r²SCAN+rVV10 run on LiYOS [P4/nmm] finished: calculated smallest direct gap = 3.542 eV
HSE06+D3(BJ) run on ZrSn2S5Se [P3m1], on the lattice of TiSn2S5Se finished: calculated smallest direct gap = 1.896 eV
HSE06+D3(BJ) run on orthorhombic silicon(IV) sulfide, +1.8% shear, axes [100] and [010] finished: calculated smallest direct gap = 4.264 eV
SCAN+rVV10 run on Zn2SnSiO6 [R3], under biaxial strain of +3.6% in the (11-20) plane finished: calculated smallest direct gap = 2.177 eV
M06-SX run on W2Se3Te [P3m1], +3% biaxial strain in the (0001) plane, other dimensions held finished: calculated smallest direct gap = 1.185 eV
TPSS run on KLaTi2O6 [Imm2] finished: calculated smallest direct gap = 2.129 eV
GGA-PBEsol run on InGaAl2P2Sb2 [P2], +2.4% biaxial strain in the (001) plane finished: calculated smallest direct gap = 0.152 eV
r²SCAN run on MgTiTeO6 [P312] finished: calculated smallest direct gap = 2.976 eV
HSE run on Ge2Y2S5 [P-3m1] finished: calculated smallest direct gap = 1.403 eV
M06-SX run on Ga3Al2AsSb4 [Imm2] finished: calculated smallest direct gap = 1.050 eV
rMGGAC run on Be5Pt [F-43m] (remark: doubtful: the gap is so narrow that the bands may be crossed or inverted) finished: calculated smallest direct gap = 0.860 eV
HSE run on Sn2CP4 [Aea2] finished: calculated smallest direct gap = 1.085 eV
DD-RSH-CAM run on ilmenite-type LiAsO3 [R-3] finished: calculated smallest direct gap = 7.896 eV
WC run on Ca4Mg2Sb3As [Cm] finished: calculated smallest direct gap = 1.067 eV
TPSS run on GaAl2B2P5 [R3m] finished: calculated smallest direct gap = 1.018 eV
DD-r²SCANH run on Hf3TiRh4As4 [P-43m] finished: calculated smallest direct gap = 1.356 eV
rSCAN run on TiIrZnAl [F-43m], -3% uniaxial strain parallel to [111] finished: calculated smallest direct gap = 1.052 eV
HSE run on LiAuAl2S4 [I-4] finished: calculated smallest direct gap = 3.378 eV
LDA (VWN) run on KAsTe2 [R3m] finished: calculated smallest direct gap = 0.967 eV
CAM-B3LYP run on AgTl4AlSe8 [P-42m] finished: calculated smallest direct gap = 3.090 eV
HSE run on YCuSe2 [R-3m] finished: calculated smallest direct gap = 3.390 eV
mBEEF run on 1T-HfSe2 [P-3m1] finished: calculated smallest direct gap = 1.790 eV [measured: smallest direct gap 2.02 eV (1T, reflectivity)]
GW (G0W0 from PBE) run on ZrTiO4 [C2], +1.5% biaxial strain in the (001) plane finished: calculated smallest direct gap = 4.935 eV [measured: unstrained ZrTiO4 (alloy, Pbcn): band gap 3.65 eV (diffuse reflectance at room temperature)]
HISS run on Zn3CdBi2P2N8 [P1] finished: calculated smallest direct gap = 3.143 eV